ZrSe (P6$_{3}$/mmc, #194) / PBEsol / volume 19 Å³/atom
La$_{6}$ZnBi$_{2}$ (P-62m, #189) / r2SCAN+D3(BJ) / volume 32 Å³/atom
potassium hexafluoroarsenate(V) (C2/m, #12) / HSE06 / volume 16 Å³/atom; vs observed: KAsF6 (R-3): volume = 14.17 Å³/atom (291 K, diffraction)
TaMoReS$_{6}$ (Cm, #8) / HSE06+D3 / volume 18 Å³/atom
germanium (I4/mmm, #139) / PBEsol / volume 18 Å³/atom; vs observed: Ge (Fd-3m): volume = 22.63 Å³/atom (diffraction)
La5As2P2Sb (C2/m) / PBEsol / volume 29 Å³/atom
ordered Mg$_{0.5}$Zn$_{0.5}$Te (Pmn2$_{1}$, #31) / PBEsol / volume 31 Å³/atom
Lu$_{3}$Sc$_{3}$Al$_{2}$N (Fmm2, #42) / HSE06 / volume 21 Å³/atom
Cs$_{2}$TlVSe$_{4}$ (I-42m, #121) / r2SCAN+D3(BJ) / volume 35 Å³/atom
Nb$_{2}$Ru$_{4}$LiIn (P4/mmm, #123) / r2SCAN / volume 15 Å³/atom
Sc$_{2}$FePt (P4/mmm, #123) / PBEsol / volume 16 Å³/atom
Pb$_{3}$Zn$_{2}$S$_{2}$Te$_{3}$ (Cm, #8) / PBEsol / volume 30 Å³/atom
Al6As5P (Cm) / PBEsol / volume 22 Å³/atom
Ru$_{4}$NiAl$_{2}$Ge$_{3}$ (Cm, #8) / PBEsol / volume 13 Å³/atom
ordered In$_{0.1}$Ga$_{0.5}$Al$_{0.4}$P$_{0.6}$Sb$_{0.4}$ (C2, #5) / r2SCAN / volume 24 Å³/atom
Y3BiTe2 (C2/m) / PET-OMAD-S (machine-learned potential) / volume 29 Å³/atom
Y$_{2}$Pd$_{5}$PtSi (Cm, #8) / PBEsol / volume 17 Å³/atom
V (Pm-3n) / PBEsol / volume 13 Å³/atom; vs observed: V (Im-3m): volume = 13.86 Å³/atom (diffraction)
LaNb$_{2}$Al$_{4}$ (I4/mmm, #139) / r2SCAN+SOC / volume 19 Å³/atom
Zr$_{3}$TaW$_{8}$ (P3m1, #156) / PBEsol / volume 18 Å³/atom
TiNi$_{2}$Pd (P4/mmm, #123) / PBEsol / volume 12 Å³/atom
LiCu$_{3}$TiTe$_{4}$ (P-43m, #215) / PET-MAD-S 1.6 (machine-learned potential) / volume 25 Å³/atom
HfZrMoIr (F-43m) / r2SCAN / volume 18 Å³/atom
YbPtGe (Pnma, #62) / SevenNet-0 (machine-learned potential) / volume 20 Å³/atom